Computed values

[PBEsol] epsilon-manganese: volume per atom = 10.3 Å³ per atom [experiment: Mn (I-43m): volume 12.21 Å³/atom (298 K, diffraction)]
[MACE-MPA-0 (machine-learned potential)] rhombohedral KLaTe2 in R-3m, -1% [1-100] uniaxial strain: volume per atom = 39.9 Å³ per atom [experiment: unstrained KLaTe2 (R-3m): volume 38.36 Å³/atom (diffraction)]
[PET-OMAD-S (machine-learned potential)] monoclinic Li3CuC2O6 in C2/m, under 12 GPa: volume per atom = 8.0 Å³ per atom
[PBE+D3(BJ)] In2S2Te in I4/mmm (remark: without LO-TO splitting): maximum zone-center phonon frequency (no LO-TO splitting) = 278 cm⁻¹
[PBEsol] orthorhombic Ta2O5 (tantalum pentoxide) in Cmmm: ΔE_f = -2.90 eV/atom [experiment: Ta2O5 (phase not stated): formation enthalpy -2050 kJ/mol (298 K)]
[PBE] monoclinic MgCd5O6 in Cm: mass density = 5.830 g/cm^3, average distance from each atom to its closest neighbor = 2.148 Å, unit-cell edge length a = 13.10 Å, cell length b = 3.591 Å, c-axis length = 8.512 Å, β (conventional cell) = 103.9 °
[MACE-MPA-0 (machine-learned potential)] MnSnO3 in R3c, at 2.5 GPa: volume per atom = 12.2 Å³ per atom [experiment: MnSnO3 (R-3) at ambient pressure: volume 12.02 Å³/atom (diffraction)]
[r2SCAN+D3(BJ)] InGaAlSb3 in Imm2: calculated minimum direct energy gap = 0.628 eV
[PBE] monoclinic ScAl2N3 in Cm, in the unit cell of GaAl2N3 (remark: doubtful): average electron effective mass = 1.61 m_e
[GFN1-xTB (tight binding)] orthorhombic Al8As7Bi in Pmm2: wavenumber of the lowest-lying optical phonon at the Brillouin zone centre (negative if imaginary) = -48.78 cm⁻¹
[GFN1-xTB (tight binding)] In2Ga3P4As in Imm2: shear modulus (VRH average) = 32.67 GPa, E_Hill = 84.84 GPa
[r²SCAN] hexagonal SiO2 (silica) in P6422, biaxial ε_∥ = -2.4%, (0001) plane: strain-induced change in total energy = 7.509 meV atom⁻¹, average of the two in-plane principal stresses (tension taken as positive) = -3.657 GPa
[PBE0] MnSiN2 in Pna21, +1% biaxial strain in the (010) plane: calculated band gap E_g = 4.67 eV [experiment: unstrained MnSiN2 (Pna21): band gap 3.5 eV (powder, diffuse reflectance)]
[HSE03] tetragonal Na3ScF2Cl4 in I4/mmm, in the unit cell of Na3ScF2Br4: calculated band gap E_g = 5.29 eV
[mBJ] orthorhombic Sr2BiNbO6 in Pmm2, in the unit cell of Ba2BiNbO6: calculated band gap E_g = 1.72 eV
[PBE] GaAlBN3 in P3m1, at 12 GPa: unit-cell edge length a = 2.938 Å, c-axis length = 7.219 Å, mass density = 4.600 g/cm^3, average distance from each atom to its closest neighbor = 1.713 Å, shortest Al–neighbor distance in the first coordination shell = 1.828 Å, distance from aluminum to the furthest atom in its first coordination sphere = 1.862 Å
[r²SCAN] hexagonal Zr3Al3C5 in P63/mmc, biaxial ε_∥ = -1.5%, (10-10) plane: c-axis length = 27.21 Å, mass density = 5.253 g/cm^3, average distance from each atom to its closest neighbor = 2.123 Å, shortest Al–neighbor distance in the first coordination shell = 1.925 Å, distance from aluminum to the furthest atom in its first coordination sphere = 2.052 Å, relative change in the (10-10) interplanar spacing = 0.736 % [experiment: unstrained Zr3Al3C5 (P63/mmc): a = 3.347, c = 27.642 Å (powder, X-ray diffraction), density 5.02 g/cm³ (ceramic)]
[PBE] cubic WAg in Pm-3m, under 2 GPa (remark: without LO-TO splitting): maximum zone-center phonon frequency (no LO-TO splitting) = 156 cm⁻¹
[SevenNet-l3i5 (machine-learned potential)] monoclinic W2MoSi6 in C2/m: volume per atom = 13.7 Å³ per atom
[vdW-DF-cx] TiCl4 in P2/c, on the lattice of HfCl4: calculated band gap E_g = 2.39 eV
[optB88-vdW] rhombohedral MgY4ScIr2 in R-3m: mean density of states in a window of roughly ±0.2 eV centred on E_F = 0.810 states/eV per atom
[PBEsol] rhombohedral ZnSiPAs in R3m, -3% equibiaxial strain in (0001), other strain components zero (remark: doubtful: it includes the strain energy of another functional's geometry): strain-induced change in total energy = -1.740 meV atom⁻¹
[MACE-MPA-0 (machine-learned potential)] tetragonal Ba2ScGaO4F2 in I4/mmm, biaxial ε_∥ = -1%, (110) plane: volume per atom = 14.1 Å³ per atom
[HSE06@PBE] monoclinic Mg2SnGeN4 in Pc: calculated band gap E_g = 3.00 eV